orthorhombic Sr3Al2Si2 in Immm, no. 71 | DFT (r2SCAN) | B0: 46 GPa
rhombohedral YB (0001) surface in R-3m, no. 166 | RPBE | ΔE_ads(OH) at the RPBE level: -2.33 eV
ε-silver vanadium oxide (1 0 0) surface | HSE06, as a correction to r2SCAN | HSE06 electron affinity: 5.78 eV | ionization energy I from DFT-HSE06: 7.98 eV
SmCrO4Br in C2/m | hybrid DFT (HSE06) (remark: 4f levels left out) | calculated Eg^dir: 1.73 eV | calculated fundamental gap including spin–orbit effects: 1.47 eV
wurtz-stannite AgCd2GaS4 | the study of doping limits (r2SCAN, against HSE06's band edges) | upper limit of the Fermi level under n-type doping, measured down from the CBM: 0.25 eV | p-type doping limit relative to the valence band maximum: 0.70 eV | larger of the doping-limit offsets EC − E_lim(n) and E_lim(p) − EV: 0.70 eV
tetragonal Li4OBr2 in I4/mmm, no. 139, neutral lithium monovacancy (V(Li)) | DFT (r2SCAN) | vacancy-induced Δμ_tot: 1 μB
Fe5Ga2Si in C2/m | DFT (r2SCAN) | shear modulus of elasticity: 47 GPa | tensile modulus: 129 GPa
cubic YZr3N4 (1 0 0) surface in Pm-3m, no. 221 | RPBE | DFT (RPBE) adsorption energy for H*: -0.318 eV
tetragonal Sn2GeO6 (1 1 0) surface in P42/mnm, no. 136, on: anion | DFT (r2SCAN) | E_ads(H) on an anion: -1.05 eV
trigonal Sc3Sb2Te in P-3m1, no. 164 | DFT (r2SCAN) | mean atomic volume: 25.5 Å³/atom
trigonal Hf3C2N in P-3m1, no. 164, single strontium impurity atom | DFT (r2SCAN) | Sr solution enthalpy: 1.98 eV | enthalpy of dissolution per Sr atom at saturation: 2.64 eV | ΔV_rel(Sr): 9.9 Å3
TiTc2Sb in Fm-3m, (210) surface | r2SCAN+rVV10 | surface energy γ: 2.59 J/m^2
CaVF5 in C2/c | DFT (r2SCAN) | largest local moment: 1.50 μB | μ0M: 0.00 T | magnetic energy difference ΔE = E_other − EFM (lowest-energy other order): -4 meV per magnetic atom
Sr2Ru3O10 in P-1 | hybrid DFT (HSE06) | calculated Eg^dir: 1.63 eV
orthorhombic Sr2BN2F in Pnma, no. 62 | PBEsol ΔSCF, scaled to measurement | estimated E_abs (Ce³⁺, lowest 4f→5d): 2.97 eV
cubic TiRh2Cu (1 1 0) surface in Fm-3m, no. 225 | r2SCAN+rVV10 | surface energy γ: 2.36 J/m^2
orthorhombic calcium zirconate in Pnma, no. 62 | r2SCAN (on a learned potential's structures, which DFT didn't relax again where its forces were small, with any size correction from that potential's own relaxations) | diffusion barrier of interstitial copper along the most favourable path: 0.475 eV
cubic Mg2RhAs in F-43m, no. 216 | DFT (r2SCAN) | mean atomic volume: 16.0 Å³/atom
monoclinic Al2Si2O7 in C2/c, no. 15 | DFT (r2SCAN) | optical dielectric constant calculated with r2SCAN: 2.72
La8Ga7CrO24 in P-1 | hybrid DFT (HSE06) | mass density: 7.16 g/cm³ | formation energy ΔEcp relative to the most competing phases: 13 meV per atom
tetragonal AgZn2AlS4 (1 0 2) surface in I-42m, no. 121 | DFT (r2SCAN) | ionisation energy: 6.07 eV
tetragonal Ba11In6O3 (0 0 1) surface in I4/mcm, no. 140 | RPBE | DFT (RPBE) adsorption energy for H*: -0.49 eV
orthorhombic Y2Pd3Au4 in Cmcm, no. 63, spin polarization neglected | DFT (r2SCAN) | mass density: 12.73 g/cm³ | atomization energy per atom: 4.57 eV per atom | Fermi-level density of states: 0.399 per eV per atom
hexagonal BaRh2Zn3 in P6/mmm, no. 191 | r2SCAN+rVV10 | shear modulus of elasticity: 37 GPa | tensile modulus: 99 GPa
orthorhombic YMnAl (1 0 3) surface in Imma, no. 74 | DFT (r2SCAN) | work function φ: 3.51 eV
hexagonal Pt3B in P6/mmm, no. 191 | DFT (r2SCAN) | mass density: 14.12 g/cm³ | formation energy ΔEcp relative to the most competing phases: 178 meV per atom | atomization energy per atom: 5.87 eV per atom | Fermi-level density of states: 0.41 per eV per atom
FeAl in P4/mmm, (110) surface | PET-MAD, on structures that it relaxed and DFT didn't (remark: on (110), C next to Al and Fe, H to Fe) | co-adsorption energy of neighbouring CH4 fragments from a machine-learning interatomic potential at its own optimised geometries: -0.13 eV
rhombohedral ZnHfO3 in R-3, no. 148 | hybrid DFT (HSE06) | calculated Eg^dir: 5.99 eV | calculated fundamental gap including spin–orbit effects: 5.74 eV
Ca2Pt4Zn3 in Cmce, (101) surface | DFT (r2SCAN) | surface energy γ: 1.28 J/m^2
tetragonal LaPd2P2 in I4/mmm, no. 139 | DFT (r2SCAN) | mean atomic volume: 17.6 Å³/atom
rhombohedral CaMgTi2O6 in R3, no. 146 | DFT (r2SCAN) | shear modulus of elasticity: 79 GPa | tensile modulus: 202 GPa
cubic NaPb31Se32 in Pm-3m, no. 221 | r2SCAN+rVV10 | shear modulus of elasticity: 27 GPa | tensile modulus: 70 GPa